DFT results

| Crystal | Space group | Theory | Remark | Result | lab value |
|---|---|---|---|---|---|
| CaMgGe3 | #31 | r²SCAN+D3(BJ) | - | DOS within ~0.4 eV of EF 0.192 states/eV per atom | - |
| C14 zirconium dialuminide | #194 | vdW-DF-cx | - | DOS within ~0.4 eV of EF 0.381 states/eV per atom | - |
| HfTaPt10 | C2/m | MS1 | - | DOS within ~0.4 eV of EF 0.745 states/eV per atom | - |
| fluorite-type PtSn2 | - | DFT (PBEsol) | doubtful | DOS within ~0.4 eV of EF 0.425 states/eV per atom | - |
| L12 FePt3 | #221 | rVV10 | not the ground state | DOS within ~0.4 eV of EF 1.127 states/eV per atom; spin polarization P close to the Fermi level -41.01 %; maximum atom-resolved spin moment 3.130 μ_B | ordered moment = 3.3 μB (Cu3Au type, for Fe, atomically ordered, neutron diffraction) |
| ruthenium metal | #225 | DFT (PBEsol) | - | DOS within ~0.4 eV of EF 1.082 states/eV per atom; GH 198.1 GPa; modulus of elasticity (Hill average) 498.7 GPa; c11 520.4 GPa; c12 256.0 GPa; c44 259.9 GPa | Ru (P63/mmc): shear modulus = 191.1 GPa (single crystal, Hill average of measured single-crystal constants); Ru (hcp, P63/mmc): Young's modulus = 414 GPa (293 K, static) |
| VMo | Pm-3m | DFT (PBEsol) | - | DOS within ~0.4 eV of EF 0.823 states/eV per atom; GH 77.28 GPa; modulus of elasticity (Hill average) 209.7 GPa; maximum zone-centre vibrational frequency of the computational cell 300.9 cm⁻¹; mixing energy relative to Mo and V in the Im-3m structure -125.1 meV atom⁻¹; polycrystalline Poisson's ratio ν (Hill average) 0.357 | - |
| InGaY4Sb6 | #8 | r²SCAN+SOC | - | DOS within ~0.4 eV of EF 0.178 states/eV per atom | - |